DFT results

Q: What does r²SCAN give for LaMo2O9Sb in C2/c?
A: The calculated band gap is 3.53 eV.

As measured, CuKS3Zr (Cmcm) has a band gap of 1.4 eV (powder, diffuse reflectance).
Task: estimate the an optimally tuned hybrid with spin-orbit coupling result for CuKS3Zr in Cmcm.
Answer: calculated band gap 1.81 eV

Experiment gives Cd0.25Zn0.75S (alloy, P63mc) a band gap of 3.2 eV (film, optical absorption).
Task: estimate the r2SCAN+rVV10 result for ordered Cd0.25Zn0.75S in P-43m.
Answer: calculated band gap 2.29 eV

Q: What does r²SCAN give for NaLaTe2 in R-3m?
A: The calculated band gap is 1.87 eV.

Q: What does r2SCAN+U give for calcite-type cobalt(II) carbonate?
A: The calculated band gap is 3.24 eV.

Experimentally, In2O3 (Ia-3) has a band gap of 2.93 eV (bixbyite).
Q: What does GW (G₀W₀@r2SCAN) give for cubic indium sesquioxide (start: r²SCAN)?
A: The calculated band gap is 2.90 eV.

Q: What does HSE06 give for Ba2NO3U in Immm?
A: The calculated band gap is 3.18 eV.

Task: estimate the HSE06 result for AuBa8Sb5 in I-4.
Answer: calculated band gap 1.17 eV

Q: What does HSE06 give for CaAs2O6 in P-31m?
A: The calculated band gap is 5.78 eV.

Experiment gives AgInW2O8 (P2/c) a band gap of 3.12 eV (nanostructure, UV-vis diffuse reflectance).
Task: estimate the HSE06 result for AgInW2O8 (silver indium tungstate) in P2/c.
Answer: calculated band gap 3.50 eV

Q: What does HSE06 give for Bi2Ge2Se5 in P-3m1?
A: The calculated band gap is 0.62 eV.

Task: estimate the r²SCAN result for GaSi in F-43m.
Answer: calculated band gap 0.00 eV

Task: estimate the HSE06 result for Ba2Li3N4Ta in C2/c.
Answer: calculated band gap 3.45 eV

Task: estimate the HSE06 result for Mo3O36RuSc17 in P1.
Answer: calculated band gap 1.76 eV

Q: What does HSE06 with spin-orbit coupling give for In2P4SnZn in I-42m?
A: The calculated band gap is 1.43 eV.

Task: estimate the QSGW result for CdPSb in I212121.
Answer: calculated band gap 0.62 eV

Task: estimate the HSE06 result for Li4Hf3S8 in R-3m.
Answer: calculated band gap 2.13 eV

Task: estimate the HSE06 result for Sr3Sc4O9 in R3.
Answer: calculated band gap 5.09 eV

Task: estimate the r²SCAN result for beta-K2SO4-type thallium(I) selenate.
Answer: calculated band gap 3.82 eV

Task: estimate the HSE06 result for AgIn2SbTe2 in Cm.
Answer: calculated band gap 0.64 eV

Task: estimate the HSE06 result for AgLaOSe in P4/nmm.
Answer: calculated band gap 2.18 eV

Task: estimate the HSE06 result for Gd2O4Sr in Pnma.
Answer: calculated band gap 5.07 eV

Q: What does HSE06 give for CuInMg2S4 in Pmn21?
A: The calculated band gap is 2.43 eV.

Task: estimate the HSE06 with spin-orbit coupling result for Ca3Cu2Mg2P4 in P-3m1.
Answer: calculated band gap 0.95 eV

Task: estimate the HSE06 result for CaSb2Te4 in R-3m.
Answer: calculated band gap 1.05 eV

Measurements on CaTe (Fm-3m) find an optical gap of 4.1 eV.
Q: What does DD-RSH-CAM with spin-orbit coupling give for rock-salt calcium telluride in Fm-3m?
A: The calculated band gap is 2.22 eV.

Task: estimate the HSE06 result for ordered MgSe0.5S0.5 in P-4m2.
Answer: calculated band gap 3.83 eV

Task: estimate the HSE06 result for Li2O9Ti4 in P-3c1.
Answer: calculated band gap 4.68 eV

Q: What does r²SCAN give for Co4InLu in F-43m?
A: The calculated band gap is 0.00 eV.

Q: What does HSE06 give for AsCdPSi in Cc?
A: The calculated band gap is 1.79 eV.

Q: What does HSE06 give for As2MgO8Zn2 in P21/c?
A: The calculated band gap is 4.93 eV.

Task: estimate the HSE06 result for MgN2Nb in P63/mmc.
Answer: calculated band gap 0.00 eV